Simulation summary

According to DFT-r2SCAN, triclinic Zn2FeEr (P-1, No. 2) has a density of 8.50 g/cm³, an energy above competing phases of 53 meV/atom and a states at Fermi level of 0.54 per eV per atom.
According to r2SCAN+U, rhombohedral WFe2O6 (R3m, No. 160) has a volume of 14 Å³/atom. In the lab, WFe2O6 (Pbcn) shows a volume of 10.59 Å³/atom (diffraction).
At the DFT-r2SCAN level, tetragonal Co2Th (I4_1/amd, No. 141) shows a bulk modulus of 111 GPa.
At the r2SCAN+rVV10 level, monoclinic In14Mg4Sb17 (Cm, No. 8) shows a density of 5.29 g/cm³, an energy above competing phases of 28 meV/atom, a cohesive energy of 2.84 eV/atom and a states at Fermi level of 0.19 per eV per atom.
According to DFT-r2SCAN, cubic MoC (Fm-3m, No. 225) has a formation energy of 0.2 eV/atom. Experiment gives MoC (simple hexagonal, P-6m2) a formation enthalpy of -8.4 kJ/mol (298 K).
According to DFT-r2SCAN, triclinic CuSrF6 (P-1, No. 2) has a bulk modulus of 53 GPa.
At the DFT-r2SCAN level, monoclinic Al2BN3 (P2_1, No. 4) shows a formation energy of -1.3 eV/atom.
At the derived from diffusion Monte Carlo on cohesion (with LDA's fixed nodes) and from the RPA on formation and cohesion (on r2SCAN's orbitals) level, AlB3C3 (Pnma) shows a shortfall of the RPA's cohesive energy of 0.42 eV per atom.
At the r2SCAN+U level, monoclinic ZrRhMnO5 (P2_1/c, No. 14) shows a volume of 11 Å³/atom.
At the DFT-r2SCAN level, monoclinic RuIn2O6 (P2/c, No. 13) shows a formation energy of -1.3 eV/atom.
According to DFT-r2SCAN, monoclinic Hf3N (P2_1/m, No. 11) has a formation energy of -1.0 eV/atom.
According to r2SCAN+rVV10, Ru3Se5F2 (Pmma) (remark: the magnetic order is undecided) has a largest atomic moment of 0.38 μB, a magnetisation of 0.11 T, a size of the spin polarisation at Fermi level of 27 % and a lead of parallel spins over the best other order of 0.0 meV per magnetic atom.
At the DFT-r2SCAN level, hexagonal Ni17Fe3Ge4 (P-62m, No. 189) shows a formation energy of -0.1 eV/atom.
At the DFT-HSE06 level, rhombohedral MoKO2 (R-3m, No. 166) shows a largest atomic moment of 1.66 μB, a magnetisation of 0.00 T and a lead of parallel spins over the best other order of -143 meV per magnetic atom.
At the DFT-r2SCAN level, tetragonal CuRuFeMnTi2 (P4/nmm, No. 129) shows a largest atomic moment of 3.71 μB, a magnetisation of 0.08 T, a size of the spin polarisation at Fermi level of 22 % and a lead of parallel spins over the best other order of -134 meV per magnetic atom.
According to DFT-r2SCAN, TbCrO3 (Pnma) has a formation energy of -3.2 eV/atom.